Computed values

With MACE-MPA-0+D3(BJ) (machine-learned potential), we obtain for TlGaS₂ [P3m1, No. 156] a formation energy per atom of -0.40 eV/atom. Calculations on bcc Co with DFT-PBE yield a magnetization M of 1.71 μB per atom. Measurements on it find a saturation moment per atom of 1.41 μB (bcc). With WC, we obtain for NiCu₂Al [F4̄3m, No. 216] (under 6 GPa) a lowest ω_opt(Γ) (< 0 if imaginary) of 185.2 cm^-1. With DFT-PBEsol, we obtain for AuZn₂ [Fm3̄m, No. 225] an electronic density of states near the Fermi level (within about 0.2 eV) of 0.356 states/eV per atom, a mean magnitude of the group velocity on the Fermi surface of 11.46 10⁵ m/s, an elastic stiffness c11 of 93.70 GPa, an elastic stiffness c12 of 95.79 GPa and an elastic stiffness c44 of -0.71 GPa. Calculations on a freestanding sheet of WSe₂ with DFT-PBEsol yield a formation energy per atom of -0.58 eV/atom. Calculations on PbRuS₄ [Cmmm, No. 65] with vdW-DF-cx yield an electronic density of states near the Fermi level (within about 0.4 eV) of 0.998 states/eV per atom and a highest spin magnetic moment among all atomic sites of 0.001 Bohr magnetons. Calculations on a freestanding sheet of NiO (uniaxially strained in-plane by -0.8%, normal to a shortest lattice vector) with DFT-PBE yield a ⟨dNN⟩ of 1.914 Å, a separation of the outermost nuclei along the surface normal of 0.000 Å, a shortest O–neighbor distance in the first coordination shell of 1.914 Å, a maximum distance from O to its first-shell neighbors of 1.914 Å and a resulting in-plane strain in the transverse direction of 0.418 %. Calculations on K2AgI3 [P-3m1] with DFT-PBEsol yield an atomic volume of 36.4 Å³/atom. Measurements on K2AgI3 (Pnma) find a volume of 38.47 Å³/atom (diffraction). With rev-vdW-DF2, we obtain for PtZnO₂ [P4/nmm, No. 129] a cell parameter a of 4.001 Å, a c-axis lattice parameter of 6.185 Å, a density ρ of 9.809 g/cc, a ⟨dNN⟩ of 2.061 Å, a shortest O–neighbor distance in the first coordination shell of 2.048 Å and a maximum distance from O to its first-shell neighbors of 2.099 Å. Calculations on wurtzite AlAs with DFT-PBE yield a computed E_gap of 1.68 eV. In experiments on AlAs (phase not stated), the band gap is 2.2 eV (at 0 or 4 K). Calculations on Pt₄SiHf₃ [Pm, No. 6] with DFT-PBEsol yield a formation energy per atom of -0.97 eV/atom. Calculations on marcasite-type RuP₂ (+1% uniaxial strain parallel to [100]) with MACE-MPA-0+D3(BJ) (machine-learned potential) yield a strain energy Es of 1.123 meV atom⁻¹ and an applied uniaxial stress (σ > 0 for tension) of 2.517 GPa. Calculations on Li₂TaNbO₆ [R3, No. 146] (biaxially strained by +2.25% in the (112̄0) plane, cell otherwise fixed) with HSE06@PBE yield a computed Eg (direct) of 5.329 eV. Calculations on CuZnAlP2 [Pmmm] with DFT (LDA) yield a formation energy per atom of 0.09 eV/atom. With DFT (LDA), we obtain for GeBi2S2Te2 [R3m] (at 1 GPa) (remark: doubtful) a computed E_gap of 0.00 eV. With DFT (LDA), we obtain for a freestanding sheet of Ga₂BiSb₃Te₉ (in the InGa₂Sb₃Te₉ lattice) (remark: doubtful) an EA of 5.00 eV.